| Compound | Space group | System | Method | Remark | Result | measured |
|---|---|---|---|---|---|---|
| AgAlS2 (silver aluminum disulfide) | R-3m | -1% biaxial strain in the (0001) plane | rev-vdW-DF2 | - | volume 19.3 Å³ per atom | unstrained AgAlS2 (P3m1): volume = 18.14 Å³/atom (diffraction) |
| HfTiMo2Si4 | Pm | - | DFT-r2SCAN | - | formation energy -0.51 eV per atom | - |
| Y2Al | I4/mcm | on the lattice of Y2Ga | DFT-HSE06 | - | computed band gap 0.00 eV | - |
| HfSrN2 | P4/nmm | - | DFT-PBEsol | - | volume 16.4 Å³ per atom | - |
| SnTi4AgC2 | P-6m2 | on the lattice of MgTi4SnC2 | DFT-PBEsol | - | density of states within about 0.2 eV of the Fermi level 0.630 states/eV per atom | - |
| GaIn3Se4 | R3m | +0.8% uniaxial strain along [11-20] | r2SCAN+D3(BJ) | - | lattice constant a 3.953 Å; lattice constant c 50.05 Å; density 5.344 g/cm³; mean distance to the nearest neighbour 2.598 Å; shortest distance from Ga to its first shell of neighbours 2.518 Å; longest distance from Ga to its first shell of neighbours 2.616 Å | - |
| AlRu3NbTi | Amm2 | - | BEEF-vdW | - | volume 14.8 Å³ per atom | - |
| In2Li2STe3 | C2 | - | DFT-r2SCAN | - | computed band gap 1.87 eV | - |
| Ga2GeS | I-42d | at 4 GPa | DFT-PBEsol | without LO-TO splitting | highest zone-center phonon 308 cm⁻¹ | - |
| HgP2 | Pna21 | - | r2SCAN+D4+SOC | - | volume 22.5 Å³ per atom | - |
| Al2In3PSb4 | R3m | +1% biaxial strain in the (0001) plane | PET-OMat-S (machine-learned potential) | - | energy relative to the unstrained cell 1.791 meV/atom; mean in-plane stress, positive in tension 0.895 GPa | - |
| ZnCd3Se3Te | Pm | -1.6% biaxial strain in the (010) plane | DFT-HSE06 | - | volume 28.5 Å³ per atom | - |